DFT results

| crystal | symmetry | system | observed | theory | remark | result |
|---|---|---|---|---|---|---|
| monoclinic ZnRuO4 | P2/c | - | - | r²SCAN+DMFT at 600 K | - | magnetic-ion contribution to the states at the poorer edge of the DMFT gap (0 if there is no gap or a wide band sets it) 0.00 % |
| monoclinic Li2RuO3 | P21/m | - | band gap 0.11 eV (monoclinic dimerized honeycomb (valence bond crystal), single crystal, 300 K, infrared reflectance with Tauc-Lorentz fit) | r2SCAN meta-GGA | - | theoretical band-gap energy 0.0 eV |
| CsCu2Cl3 | Cmcm | - | - | r²SCAN+rVV10 | - | formation energy from the elements -1.2 eV/atom |
| rhombohedral Co3Ga3Ge | R-3m | - | - | r2SCAN meta-GGA | - | bulk modulus K 163 GPa |
| Mg3(BO3)2 | Pnnm | - | - | r2SCAN meta-GGA | - | modulus of rigidity 86 GPa; Young's modulus 213 GPa |
| orthorhombic Mn5Ga2B2 | Cmce | - | - | PBEsol+DMFT at 600 K with a fixed double counting, paramagnetic | - | energy gap from paramagnetic DMFT 0.0 eV; maximum root-mean-square z component of the instantaneous local moment in DMFT 2.55 Bohr magnetons; largest long-lived local moment along one axis in paramagnetic DMFT 1.75 Bohr magnetons |
| tetragonal K3PtH5 | P4/mbm | - | - | HSE06 hybrid DFT | - | theoretical band-gap energy 4.2 eV |
| hexagonal YMgAu | P-62m | - | - | r2SCAN meta-GGA | - | bulk modulus K 78 GPa |
| (001) monoclinic TiTa5C3 surface | C2/m | - | - | r2SCAN meta-GGA | - | γ_surf 2.9 J/m2 |
| AgAsO2 | P21 | - | - | AFQMC on the volume (against r²SCAN) | - | auxiliary-field quantum Monte Carlo correction to the volume 0.3 % |
| K4ZnP2 | R-3m | - | - | r2SCAN meta-GGA | - | theoretical density 1.97 g/cm3; signed distance to the hull of all other phases (positive above) -75 meV/atom; cohesive energy of the solid 2.19 eV/atom |
| monoclinic Fe2O(SO4)2 | C2/m | - | - | r²SCAN+U | - | formation energy from the elements -1.6 eV/atom |
| orthorhombic BaTiOF4 | Pbcm | - | - | an optimally tuned hybrid (PBE-based, with a spin-orbit correction) | - | theoretical direct–fundamental bandgap difference (optimally tuned hybrid functional) 0.00 eV |
| monoclinic Sr2CoGe2O7 | C2/c | - | Sr2CoGe2O7 (P-421m): volume 14.81 Å³/atom (diffraction) | r²SCAN+U | - | volume per atom 15 Å³ per atom |
| MnCo2Al4 | R-3m | - | - | r2SCAN meta-GGA | - | energy of antiparallel relative to parallel spins with identical cell and atomic positions -15.7 meV per magnetic atom; shift in FM stabilisation energy relative to antiparallel order for each 1% of volume expansion 0.22 meV per magnetic atom; ratio of local moment magnitudes in the ferromagnetic state to those in the antiferromagnetic state 0.98; relative volume excess of the ferromagnetic state over the antiparallel spin state 0.03 % |
| Ag3Au5 | Cmmm | (221) surface | - | r2SCAN meta-GGA | - | γ_surf 0.9 J/m2 |
| triclinic Li2Mn3Si2O8 | P1 | - | - | r²SCAN+U | - | volume per atom 12 Å³ per atom |
| (001) triclinic MgSb2(PO4)2(OH)2 surface | P1 | - | - | r2SCAN meta-GGA | perhaps lowered by a distortion | γ_surf 0.7 J/m2 |
| (102) orthorhombic LaAu surface | Pnma | - | - | r2SCAN meta-GGA | - | γ_surf 0.9 J/m2 |
| tetragonal BaAg2As2 | I4/mmm | - | - | r2SCAN meta-GGA | - | magnetic moment per atom 0.0 Bohr magnetons per atom |
| (102) tetragonal NaAcS2 surface | I41/amd | - | - | r²SCAN+rVV10 | perhaps lowered by a distortion | γ_surf 0.7 J/m2 |
| Al2VO5 | Cmcm | - | - | r²SCAN+U+rVV10 | the magnetic order is undecided | largest atom-resolved magnetic moment 0.78 Bohr magnetons; saturation magnetisation μ_0M_s 0.15 T; magnetic energy difference ΔE = E_other − EFM (lowest-energy other order) 1 meV per magnetic atom |
| Ni2FeSbO6 | R3 | - | - | r²SCAN+U | - | largest atom-resolved magnetic moment 3.97 Bohr magnetons; saturation magnetisation μ_0M_s 0.00 T; magnetic energy difference ΔE = E_other − EFM (lowest-energy other order) -29 meV per magnetic atom |
| (100) monoclinic ZrSi2O6 surface | C2/c | - | - | r2SCAN meta-GGA | - | γ_surf 1.0 J/m2 |